Computed values

- Cs₂Ge₂Cl₃Br₃ (Cm), (001)-plane biaxial strain: +1.2%: LDA distance from cesium to the furthest atom in its first coordination sphere 3.850 angstrom, εzz (z normal to the (001) plane) -0.271 %
- CuSe (Cmcm), +0.8% biaxial strain in the (001) plane: GGA-PBEsol V/N 19.2 Å3/atom [experiment: unstrained CuSe (P63/mmc): volume 19.31 Å³/atom (diffraction)]
- Pt₂VDy (Pnma): GGA-PBE V/N 18.5 Å3/atom
- GaInAsSb (Pmm2), under 1.5 GPa pressure: GGA-PBE V/N 28.8 Å3/atom
- SnGeSe2 (R-3m): WC ΔEf -0.40 eV atom⁻¹
- Sr2ZrSnO6 (I4/m): rigid-ion Morse (force field) (remark: without LO-TO splitting) highest Γ-point phonon frequency 903 cm^-1
- Cs3NbO8 (I-42m): MACE-MPA-0 (machine-learned potential) (remark: without LO-TO splitting) highest Γ-point phonon frequency 818 cm^-1 [experiment: highest zone-centre phonon 835 cm⁻¹ (powder, room-temperature Raman)]
- MoS₂, sheet, isotropic in-plane strain of +1.6%: SevenNet-l3i5 (machine-learned potential) (remark: without LO-TO splitting) highest Γ-point phonon frequency 458 cm^-1
- Ni4SiGe3 (Pm): GGA-PBEsol shortest Si nearest-neighbour distance 2.258 angstrom, distance from silicon to the furthest atom in its first coordination sphere 2.426 angstrom
- cubic perovskite TiSrO₃: PBE+U calculated minimum vertical band gap 2.604 eV [experiment: smallest direct gap 3.75 eV (perovskite, ellipsometry)]
- cotunnite-type BaH₂: GGA-PBEsol frequency of the lowest Γ-point optical mode (negative values denote imaginary frequencies) 62.40 cm^-1, mean electronic dielectric constant ε∞ 4.598, n∞ (orientational average) 2.144
- In₄NPAs₂ (P4̄2m): GGA-PBEsol (remark: doubtful) N(E) within ~0.2 eV of EF 0.074 states/eV per atom